Computed values

crystal	space group	system	observed	theory	result
HgWO4	Cmcm	-	-	mBJ	calculated Eg (direct) 2.457 eV
Al6N5As	R3	-	-	hybrid DFT (HSE06)	calculated Eg (direct) 3.273 eV; polycrystalline shear modulus in the Voigt-Reuss-Hill approximation 98.70 GPa; isotropic Young's modulus in the Voigt–Reuss–Hill (VRH) scheme 248.2 GPa; elastic modulus C11 321.0 GPa; elastic modulus C12 118.3 GPa; elastic modulus C13 85.57 GPa
CsKTeSe	P3m1	+1.2% uniaxial strain along [11-20]	-	hybrid DFT (HSE06)	calculated Eg (direct) 1.806 eV; harmonic average of the effective mass of holes over crystal directions 1.816 m_e; E_strain -0.536 meV atom⁻¹; uniaxial stress σ (positive in tension) 0.193 GPa
SrMoS4	I41/amd	+4.5% biaxial strain in the (001) plane	-	GLLB-SC	calculated Eg (direct) 2.418 eV
YGaO3	Pm-3m	-	-	BEEF-vdW	calculated Eg (direct) 3.463 eV
Al2PSb	P3m1	on the lattice of Ga2PSb	-	hybrid DFT (HSE06)	calculated Eg (direct) 0.951 eV
Pb2In2S3Po2	P-3m1	-	-	hybrid DFT (HSE06)	calculated Eg (direct) 0.263 eV
KMg4As3	R-3m	-	-	HSEsol	calculated Eg (direct) 1.469 eV
HgTe	P3221	-	HgTe (F-43m): band gap = 0 eV (a semimetal, at an unstated temperature)	DFT (LDA)	calculated Eg (direct) 0.677 eV
C16H22Br6F2As2Sn	P-1	-	-	DD-RSH-CAM	calculated Eg (direct) 3.775 eV
LaTlS2	R-3m	on the lattice of ErTlS2	-	HISS	calculated Eg (direct) 2.810 eV
Au3NbSe3Te	R3m	-	-	DD-RSH-CAM	calculated Eg (direct) 2.339 eV; median ħω of optical transitions 4.891 eV